First-principles data

## Sr2CrRuO6 in P4/mmm
r2SCAN results
formation energy: -2.38 eV/atom

## NdIrP in I4<sub>1</sub>md
the free ion's multiplets results
free f ion's effective moment at 300 K: 3.7 μB

## AgRe<sub>2</sub>O<sub>8</sub> in P-1
r2SCAN results
volume: 17.6 Å³/atom

## Pb<sub>2</sub>ZnF<sub>6</sub> in R-3
HSE06 results
calculated band gap: 5.86 eV

## NaNi2F8 in P-1
r2SCAN+rVV10 results
remark: the magnetic order is undecided
largest atomic moment: 0.84 μB
magnetisation: 0.09 T
lead of parallel spins over the best other order: 0.0 meV per magnetic atom

## CsRuF<sub>3</sub> in P4/mmm
HSE06 results
formation energy: -1.98 eV/atom

## CoMnN<sub>2</sub> in I-42d
r2SCAN results
net magnetic moment: 0.00 μB/atom

## Pb3WO6 in R3
r2SCAN+rVV10 results
volume: 15.3 Å³/atom

## PbSnO<sub>3</sub> in R-3
r2SCAN results
strongest Raman line above 50 cm⁻¹: 111 cm⁻¹
scattering efficiency of the strongest Raman line above 50 cm⁻¹: 545.6 10⁻⁹ per cm and steradian
scattering efficiency of all the Raman lines above 50 cm⁻¹, longitudinal ones aside: 1061.2 10⁻⁹ per cm and steradian
share of the strongest Raman line in the area of all above 50 cm⁻¹, longitudinal ones aside: 51 %
highest vibration at Γ, without the longitudinal shift: 641 cm⁻¹

## KTlRuCl<sub>4</sub> in I4mm
HSE06 results
calculated band gap: 1.42 eV

## TaNbSe4 in P-6m2
r2SCAN+rVV10 results
calculated band gap: 0.00 eV

## CsCr<sub>3</sub>O<sub>8</sub> in P-3m1
r2SCAN+U results
net magnetic moment: 0.00 μB/atom

## GdBe<sub>2</sub>Si<sub>2</sub> in I4/mmm
r2SCAN results
shear modulus: 36 GPa
Young's modulus: 96 GPa

## Rb<sub>3</sub>Ba in R-3m
r2SCAN results
volume: 85.2 Å³/atom

## Li<sub>2</sub>SiF<sub>6</sub> in P312
PBE0 results
net magnetic moment: 0.00 μB/atom

## hexagonal CrH
PBE results
shear modulus: 160 GPa
Young's modulus: 395 GPa

## Mo₂Co₂NaO₁₀H₃ in No. 12
r2SCAN+U results
calculated least direct gap: 3.22 eV

## KScP<sub>2</sub>O<sub>6</sub> in P-31c
r2SCAN results
density: 2.93 g/cm³
cohesive energy: 5.63 eV/atom

## Tl<sub>2</sub>WO<sub>4</sub> in P-3m1
HSE06 results
net magnetic moment: 0.00 μB/atom

## BaTiO<sub>2</sub>F in P4/mmm
PBE results
net magnetic moment: 0.00 μB/atom

## CsReF<sub>5</sub> in C2/m
r2SCAN results
largest atomic moment: 1.41 μB
magnetisation: 0.00 T
lead of parallel spins over the best other order: -62 meV per magnetic atom

## BiO(IO<sub>3</sub>) in P2<sub>1</sub>
HSE06 results
volume: 16.3 Å³/atom
expt.: BiO(IO3) (Pca21): volume 14.96 Å³/atom (296 K, diffraction)

## YZnAsO in P4/nmm
r2SCAN+rVV10 results
formation energy: -2.06 eV/atom

## Y4CAsS2 in I4/mmm
r2SCAN results
net magnetic moment: 0.00 μB/atom